DFT results

PBEsol predicts that Li (Im-3m) has an average volume per atom of 20 A^3/atom. Experiment gives it a volume of 21.63 Å³/atom (293 K, diffraction).
PBEsol predicts that tetragonal Ba122 (+2.4% biaxial strain parallel to (001)) has an average volume per atom of 19 A^3/atom. Measurements on unstrained BaFe2As2 (I4/mmm) find a volume of 20.43 Å³/atom (293 K, diffraction).
LDA predicts that simple cubic tin (remark: doubtful) has an average volume per atom of 27 A^3/atom. When Sn (I41/amd) is measured, the volume is 27.06 Å³/atom (298 K, diffraction).
PBEsol gives Ni5Pt3Ge2Si2 (P3m1) an average volume per atom of 13 A^3/atom.
PBE+D3(BJ) predicts that MoW3S8 (Pmm2) (-1% biaxial strain parallel to (010)) has an average volume per atom of 17 A^3/atom.
PET-MAD-S 1.6 (machine-learned potential) gives NbMoN2 (P4/mmm) an average volume per atom of 10 A^3/atom.
PBEsol predicts that Hf2SrBaO6 (Fm-3m) has an average volume per atom of 14 A^3/atom.
PBE gives Ir5MnPr2B2 (P4/mbm) an average volume per atom of 16 A^3/atom.
PBE predicts that ScInO3 (R-3c) has an average volume per atom of 13 A^3/atom.
PBE gives CrFeAs2 (P-3m1) (+1.5% biaxial strain in the (0001) plane) an average volume per atom of 15 A^3/atom.
PET-MAD-S 1.6 (machine-learned potential) predicts that SnGe3Te4 (C2/m) (-0.8% [001] uniaxial strain) has an average volume per atom of 28 A^3/atom.
r2SCAN gives LiNi6P4 (P-6m2) an average volume per atom of 12 A^3/atom.
PBEsol predicts that TiSiO4 (titanium orthosilicate) (F-43m) (input structure in space group I-4) has an average volume per atom of 21 A^3/atom.
rigid-ion Morse (force field) predicts that TiAl2SrO6 (Imm2) has an average volume per atom of 10 A^3/atom.
SevenNet-l3i5 (machine-learned potential) predicts that InPb2ReO6 (Fm-3m) has an average volume per atom of 14 A^3/atom.
r2SCAN gives Ti2MoPtSi4 (Pm) (+3% biaxial strain in the (001) plane) an average volume per atom of 15 A^3/atom.
PBE gives GeSi2O6 (C222) (-0.5% [001] uniaxial strain) an average volume per atom of 15 A^3/atom.
SevenNet-0+D3(BJ) (machine-learned potential) gives ZrSc2SiO7 (Cmc2_1) an average volume per atom of 11 A^3/atom.
GFN1-xTB (tight binding) gives 14H-silicon carbide (-1.5% biaxial strain parallel to (10-10)) an average volume per atom of 11 A^3/atom. Measurements on unstrained SiC (P3m1) find a volume of 10.35 Å³/atom (diffraction).
PET-OMat-S (machine-learned potential) gives Cr3Ge2 (P-6m2) an average volume per atom of 14 A^3/atom.
PBEsol predicts that Sn4SiGe5 (R3m) has an average volume per atom of 27 A^3/atom.
SevenNet-l3i5 (machine-learned potential) gives PdHfSi (Pnma) an average volume per atom of 16 A^3/atom. In the lab, PdHfSi (Pnma) shows a volume of 16.05 Å³/atom (diffraction).
PBEsol predicts that Hf2Si3C5 (R3m) has an average volume per atom of 12 A^3/atom.
PBEsol predicts that Ti2VHfO8 (Cmm2) (-0.5% biaxial strain parallel to (100)) has an average volume per atom of 11 A^3/atom.
PBEsol gives TiTa (P-6m2) an average volume per atom of 17 A^3/atom.
r2SCAN predicts that ZrTiO4 (zirconium titanate) (P4/mmm) has an average volume per atom of 10 A^3/atom.
PBE predicts that Ag2LiScBr6 (Fm-3m) (at 6 GPa) has an average volume per atom of 24 A^3/atom.
PET-OMAD-S (machine-learned potential) gives NbTaLi2O6 (R3) (+3% biaxial strain parallel to (0001)) an average volume per atom of 12 A^3/atom.
PBEsol gives half-Heusler TaFeSb (F-43m) (-0.5% biaxial strain in the (001) plane) an average volume per atom of 17 A^3/atom.
LDA gives Au2Pb (Fd-3m) an average volume per atom of 21 A^3/atom. Experiment gives it a volume of 20.75 Å³/atom (diffraction).
revTPSS gives BiTiO3 (Pm-3m) an average volume per atom of 12 A^3/atom.
PBE+SOC gives W3Mo (Ama2) an average volume per atom of 16 A^3/atom.